Simulation summary

| formula | space group | theory | result | experimental value |
|---|---|---|---|---|
| layered perovskite Sr2Nb2O7 | Cmc2_1 | HSE06+D3 | theoretical electronic band gap 4.26 eV | band gap = 3.9 eV (layered perovskite) |
| YbAs | Fm-3m | HSE06 | magnetization M 0.33 μB/atom | - |
| α-Sr3(PO4)2 | - | AM05 | K0 87 GPa | bulk modulus = 89.5 GPa (powder, room-temperature synchrotron XRD in multianvil press to 20 GPa) |
| CrB-type NbB | Cmcm | r2SCANh | average volume per atom 11.3 Å3/atom | volume = 11.39 Å³/atom (diffraction) |
| PrScO3 | Pnma | RPBE | static dielectric constant ε0 30.6 | PrScO3 (Pnma): static permittivity = 29 (film, along b, microwave microscopy) |
| FeTe2O5Br | P2_1/c | LAK | a 13.629 angstrom; cell parameter along the b axis 6.671 angstrom; unit-cell parameter c 14.667 angstrom; angle β between lattice vectors a and c 107.47 ° | - |
| D024 HfPd3 | P6_3/mmc | HSEsol | a 5.569 angstrom; unit-cell parameter c 9.143 angstrom | a = 5.593, c = 9.193 Å (D0_24) |
| Fe2TiO4 | Imma | RPBE | magnetization M 0.00 μB/atom | Fe2TiO4 (ulvöspinel, Fd-3m): saturation moment per atom = 0.029 μB (in a saturating field, approximate; weak net moment of a nominal antiferromagnet) |